Calculated properties

| compound | symmetry | lab value | theory | remark | net magnetic moment [μB per atom] |
|---|---|---|---|---|---|
| iron palladium | Pm-3m, No. 221 | FePd (alloy, Fm-3m): saturation moment per atom 1.685 μB (magnetic induction) | DFT (r2SCAN) | not the ground state | 1.8 |